formula & symmetry & case & theory & remark & result & lab value \\
\hline
LaIr$_{3}$Si$_{2}$ & P6/mmm, No. 191 & - & GGA-PBEsol & - & D$_{calc}$ 12.88 g cm⁻³; ⟨d$_{NN}$⟩ 2.576 angstrom; lattice constant a 5.593 angstrom; lattice parameter c 3.674 angstrom; average Ir-site bond length (4 nearest neighbors) 2.446 angstrom & - \\
Mn$_{2}$Zn$_{2}$Nb$_{2}$O$_{9}$ & P-3c1, No. 165 & - & PBE+U & - & lattice constant a 5.320 angstrom; lattice parameter c 14.62 angstrom & - \\
Ta2InSnS4 & P-6m2 & +0.75% uniaxial strain along [0001] & GGA-PBEsol & - & average transverse strain -0.070 % & - \\
ordered Sn$_{1.5}$Ge$_{1.5}$N$_{4}$ & P-6, No. 174 & (0001) biaxial strain, ε = -3% & HSE06@PBE & - & calculated E$_{g}$ (direct) 2.204 eV & - \\
indium orthotantalate & P2/c, No. 13 & using the GdTaO$_{4}$ cell parameters & r²SCAN & without LO-TO splitting & maximum zone-center phonon frequency (no LO-TO splitting) 784 cm^-1 & unstrained InTaO4 (P2/c): highest zone-centre phonon 829 cm⁻¹ (powder, Raman scattering) \\
Li$_{4}$NbO$_{4}$ & I4/m, No. 87 & external pressure of 16 GPa & GGA-PBEsol & - & density of states N(E) averaged over approximately E$_{F}$ ± 0.2 eV 0.027 states/eV per atom & - \\
RuCoNi$_{2}$Ge$_{4}$ & Pm, No. 6 & (001) in-plane biaxial strain of +3%, no out-of-plane cell relaxation & GGA-PBEsol & - & ⟨d$_{NN}$⟩ 2.384 angstrom; smallest first-neighbour distance of germanium 2.309 angstrom; distance from germanium to the furthest atom in its first coordination sphere 2.903 angstrom & - \\
CaCoO$_{2}$ & P4/mmm, No. 123 & - & GGA-PBEsol & - & density of states N(E) averaged over approximately E$_{F}$ ± 0.2 eV 0.703 states/eV per atom; mean Fermi speed 2.971 10⁵ m/s; spin polarisation in the vicinity of the Fermi level -73.15 %; largest local spin magnetic moment μ$_{spin}$ 1.655 μB & - \\
CsCl-type thallous chloride & - & - & LDA & - & volume 25.6 Å3/atom & volume 29.68 Å³/atom (diffraction) \\
TiPt$_{2}$NiSi$_{4}$ & Pm, No. 6 & - & r²SCAN & doubtful: it includes the strain energy of another functional's geometry & E$_{f}$ -0.55 eV/atom & - \\
ordered YGa$_{0.5}$Al$_{0.5}$O$_{3}$ & P-6m2, No. 187 & - & mBJ & - & hole conductivity effective mass (directional harmonic mean) 1.454 m_0 & - \\
ordered In$_{0.4}$Ga$_{0.6}$P & R3m, No. 160 & - & PET-OMat-S (machine-learned potential) & - & bulk modulus K 67 GPa & - \\
CaB2SnO6 & R-3 & - & GGA-PBE & - & softest optical mode frequency at q = 0 (negative if unstable) 164.2 cm^-1; mean clamped-ion dielectric constant 3.295; mean long-wavelength refractive index 1.815; refractive index difference n$_{e}$ − n$_{o}$ -0.153 & refractive index 1.778 (at 589 nm, in the basal plane, mineral optical data), size of the birefringence 0.118 (nordenskioldine) \\
Ge$_{2}$In$_{2}$STe$_{4}$ & Cm, No. 8 & - & r²SCAN & - & volume 30.0 Å3/atom & - \\
CsI & Pm-3m & on the lattice of TlI & GW (G0W0@PBEsol) & - & calculated E$_{g}$ (direct) 5.539 eV & unstrained CsI (B2 (CsCl-type), Pm-3m): band gap 6.3 eV \\
ordered HgS$_{0.5}$Te$_{0.5}$ & P3m1, No. 156 & (0001) biaxial strain, ε = -1% & r2SCANh & doubtful: the k-mesh, or the interpolation on it, may be too coarse & calculated E$_{g}$ (direct) 0.270 eV & - \\
TlNbO$_{4}$ & Cmmm, No. 65 & - & GGA-PBEsol & - & softest optical mode frequency at q = 0 (negative if unstable) -91.86 cm^-1; mean clamped-ion dielectric constant 6.620 & - \\
TaCd$_{3}$ & Pm-3m, No. 221 & (001) biaxial strain, ε = -1% & GGA-PBE & - & volume 19.7 Å3/atom & - \\
ordered VCl$_{1.5}$Br$_{1.5}$ & - & nanosheet & GGA-PBE & - & largest local spin magnetic moment μ$_{spin}$ 1.770 μB & - \\
Cd$_{3}$B$_{2}$Ge$_{3}$C$_{2}$ & P-6m2, No. 187 & - & GGA-PBEsol & - & E$_{f}$ 0.89 eV/atom & - \\
ZrSnS$_{4}$ & - & nanosheet, +1% in-plane biaxial strain & WC & - & calculated E$_{g}$ (direct) 0.789 eV & - \\
lead(II) selenide & - & nanosheet, +1.2% in-plane biaxial strain & MACE-MPA-0 (machine-learned potential) & - & E$_{strain}$ 2.938 meV per atom; mean in-plane 2D stress (positive = tensile) 0.779 N/m & - \\
Y2InGaO6 & P-6m2 & at 4 GPa & HSE06@PBE & - & calculated band-gap energy 4.06 eV & - \\
Si7C4Ge3 & Cm & - & r²SCAN & doubtful: it includes the strain energy of another functional's geometry & E$_{f}$ 0.17 eV/atom & - \\
Zr$_{6}$Al$_{2}$CO & C2/m, No. 12 & - & GGA-PBEsol & - & E$_{f}$ -1.02 eV/atom & - \\
Cd$_{2}$Ge$_{2}$P$_{3}$Cl$_{3}$ & C2/m, No. 12 & - & PBE+D3(BJ) & - & density of states N(E) averaged over approximately E$_{F}$ ± 0.2 eV 0.288 states/eV per atom & - \\
AgPd$_{2}$Sn & F-43m, No. 216 & - & SCAN & - & density of states N(E) averaged over approximately E$_{F}$ ± 0.2 eV 0.369 states/eV per atom; mean Fermi speed 9.911 10⁵ m/s & - \\
Ti4CN3 & C2/m & -2% biaxial strain in the (010) plane & MACE-MPA-0 (machine-learned potential) & - & E$_{strain}$ 14.63 meV per atom; mean in-plane normal stress in the tension-positive convention -12.62 GPa & - \\
HgSnGeO & R3m, No. 160 & - & SevenNet-l3i5 (machine-learned potential) & - & bulk modulus K 43 GPa & - \\
Mg$_{14}$HfSn & Amm2, No. 38 & - & MS2 & doubtful: it includes the strain energy of another functional's geometry & E$_{f}$ 0.00 eV/atom & - \\
ordered Sn$_{0.5}$Si$_{0.5}$O$_{2}$ & Cmmm, No. 65 & (001) biaxial strain, ε = +0.8% & PET-OMAD-S (machine-learned potential) & - & volume 10.0 Å3/atom & - \\
ordered Ge$_{0.5}$Si$_{0.5}$C & P-4m2, No. 115 & - & r2SCAN0 & - & calculated E$_{g}$ (direct) 3.555 eV & - \\